{"compound": "sodium indium selenide (NaInSe2)", "space_group": "P-6m2, hexagonal", "method": "r2SCAN", "enthalpy of formation [eV/atom]": -0.63}
{"compound": "intermetallic PdNi2Ga", "space_group": "P4/mmm, tetragonal", "method": "PET-OMat-S (machine-learned potential)", "remark": "without LO-TO splitting", "maximum zone-center phonon frequency (no LO-TO splitting) [cm^-1]": 253}
{"compound": "CGaOY", "space_group": "R-3m, rhombohedral", "method": "HSE06", "lowest optical phonon frequency at Γ (imaginary shown as negative) [cm^-1]": 93.96}
{"compound": "intermetallic Mg3Ti4Al", "space_group": "P4/mmm, tetragonal", "method": "PBEsol", "remark": "without LO-TO splitting", "maximum zone-center phonon frequency (no LO-TO splitting) [cm^-1]": 309}
{"compound": "gallium nitride", "system": "(11-20)-plane biaxial strain: +3%", "method": "PBEsol", "static dielectric constant": 11.3, "lab value": "unstrained GaN (wurtzite, P63mc): static permittivity 9"}
{"compound": "ilmenite-type MgSnO3", "space_group": "R-3", "method": "LDA", "volume [Å³ per atom]": 11.2}
{"compound": "intermetallic CoRh3Fe2Ga2", "space_group": "Fmmm, orthorhombic", "method": "r2SCAN", "mass density [g cm⁻³]": 9.819, "nearest-neighbor distance averaged over all atoms [Å]": 2.561, "unit-cell edge length a [Å]": 5.994, "lattice constant b [Å]": 8.309, "c [Å]": 8.405, "Co–neighbour distance averaged over the 8 closest atoms [Å]": 2.571}
{"compound": "vanadium diantimonide", "space_group": "I4/mcm, tetragonal", "system": "(110)-plane biaxial strain: -2%", "method": "HISS", "volume [Å³ per atom]": 18.7, "lab value": "unstrained VSb2 (I4/mcm): volume 20.18 Å³/atom (293 K, diffraction)"}
{"compound": "Ba4BiO10Sb3", "space_group": "P1, triclinic", "method": "HSE06", "enthalpy of formation [eV/atom]": -2.02}
{"compound": "yttrium ruthenium germanide (YRuGe3)", "space_group": "I4mm, tetragonal", "method": "HSE06", "calculated energy gap [eV]": 0.00}
{"compound": "palladium silicide (PdSi2)", "space_group": "Fm-3m, cubic", "method": "PET-OMAD-S (machine-learned potential)", "lowest optical phonon frequency at Γ (imaginary shown as negative) [cm^-1]": 252.9}
{"compound": "F3Si", "space_group": "Fm-3m, cubic", "method": "r2SCAN", "volume [Å³ per atom]": 14.7}
{"compound": "ordered Mo0.25W0.75", "space_group": "Immm, orthorhombic", "method": "HSE06", "volume [Å³ per atom]": 15.7}
{"compound": "Mg2CuAu4", "space_group": "I4/mmm", "method": "PBEsol", "enthalpy of formation [eV/atom]": -0.33}
{"compound": "Ca4As2BrI", "space_group": "R-3m", "system": "+1.5% shear strain between [11-20] and [1-100]", "method": "r²SCAN0", "calculated minimum direct energy gap [eV]": 3.309}
{"compound": "La4N2O3", "space_group": "C2/m", "method": "r2SCAN", "unit-cell edge length a [Å]": 12.21, "lattice constant b [Å]": 3.697, "c [Å]": 9.391, "mass density [g cm⁻³]": 6.022, "nearest-neighbor distance averaged over all atoms [Å]": 2.405, "β angle of the conventional unit cell [deg]": 124.7}
{"compound": "strontium trisulfide", "space_group": "Aea2, orthorhombic", "method": "PBEsol+D3", "enthalpy of formation [eV/atom]": -1.29}
{"compound": "Be4Te3Se", "space_group": "Amm2", "system": "+2% biaxial strain in the (010) plane", "method": "AM05", "volume [Å³ per atom]": 22.4}
{"compound": "barium magnesium tantalate", "space_group": "P-3m1, trigonal", "method": "GW (G0W0@r²SCAN)", "calculated minimum direct energy gap [eV]": 5.385}
{"compound": "Cu3NbSeTe3", "space_group": "R3m, rhombohedral", "method": "r2SCAN", "electron effective mass m* [m_0]": 0.99}
{"compound": "ordered In0.6Al0.4As", "space_group": "R3m, rhombohedral", "system": "+4.5% strain along the [0001] axis, no transverse cell relaxation", "method": "evGW0@r²SCAN", "calculated energy gap [eV]": 0.59}
{"compound": "zirconium platinum oxide (ZrPtO4)", "space_group": "I41md, tetragonal", "method": "SevenNet-l3i5+D3(BJ) (machine-learned potential)", "lowest optical phonon frequency at Γ (imaginary shown as negative) [cm^-1]": 59.88}
{"compound": "bismuth rhodium iodide (BiRhI6)", "space_group": "C2, monoclinic", "method": "PET-MAD-S 1.6+D3(BJ) (machine-learned potential)", "volume [Å³ per atom]": 37.7}
{"compound": "intermetallic Sr2Sc", "space_group": "R-3m, rhombohedral", "method": "r2SCAN", "basal-plane ρλ [10⁻¹⁶ Ω m²]": 17.73, "c-axis resistivity–mean free path product [10⁻¹⁶ Ω m²]": 20.71}